First-principles data

PBE+SOC run on SnZrSe4, nanosheet finished: density of states within about 0.2 eV of the Fermi level = 0.197 states/eV per atom
WC run on AlFeLa2O6 (#225) finished: density of states within about 0.2 eV of the Fermi level = 0.631 states/eV per atom, spin polarisation near the Fermi level = -14.51 %, largest spin moment on one atom = 3.199 μB
DFT-PBEsol run on MgCd2 (C2/m), +2% biaxial strain in the (001) plane, other dimensions held finished: density of states within about 0.2 eV of the Fermi level = 0.298 states/eV per atom, energy relative to the unstrained cell = 4.973 meV/atom, mean in-plane stress, positive in tension = 2.139 GPa
DFT-PBE run on PtTaS2Se2 (#164) finished: density of states within about 0.2 eV of the Fermi level = 0.338 states/eV per atom
DFT-PBE run on Ni (Fm-3m) finished: density of states within about 0.2 eV of the Fermi level = 1.590 states/eV per atom, mean Fermi velocity = 2.960 10⁵ m/s, spin polarisation near the Fermi level = -78.97 %, largest spin moment on one atom = 0.680 μB [expt.: ordered moment = 0.62 μB (for Ni, neutron scattering)]
MS2 run on rock-salt AlAs (#225) finished: density of states within about 0.2 eV of the Fermi level = 0.369 states/eV per atom, mean Fermi velocity = 7.374 10⁵ m/s
SCAN run on Ru3Hf (#221) finished: density of states within about 0.2 eV of the Fermi level = 1.062 states/eV per atom, mean Fermi velocity = 4.862 10⁵ m/s, largest spin moment on one atom = 0.001 μB
PBEsol+SOC run on rock-salt InN (Fm-3m) finished: density of states within about 0.2 eV of the Fermi level = 0.081 states/eV per atom
DFT-PBEsol run on Si3C (#160) finished: density of states within about 0.2 eV of the Fermi level = 0.231 states/eV per atom, mean Fermi velocity = 8.306 10⁵ m/s
vdW-DF-cx run on Cu2H (#12), on the lattice of V2H finished: density of states within about 0.2 eV of the Fermi level = 0.184 states/eV per atom, mean Fermi velocity = 8.708 10⁵ m/s
DFT-r2SCAN run on TiScH4 (#166) finished: density of states within about 0.2 eV of the Fermi level = 0.296 states/eV per atom
DFT-PBE run on Al3C2F (P-4m2) finished: density of states within about 0.2 eV of the Fermi level = 0.138 states/eV per atom
DFT-PBEsol run on Cu2FeSnSe4 (I-42m) (remark: not the ground state) finished: density of states within about 0.2 eV of the Fermi level = 0.448 states/eV per atom, spin polarisation near the Fermi level = -43.43 %, largest spin moment on one atom = 2.888 μB
r²SCAN+rVV10 run on AlBNP (#156) finished: density of states within about 0.2 eV of the Fermi level = 0.130 states/eV per atom
rVV10 run on ReMoS4 (#187), on the lattice of MoReSe4 finished: density of states within about 0.2 eV of the Fermi level = 0.417 states/eV per atom
DFT-r2SCAN run on Ti5CN4 (#87) finished: density of states within about 0.2 eV of the Fermi level = 0.387 states/eV per atom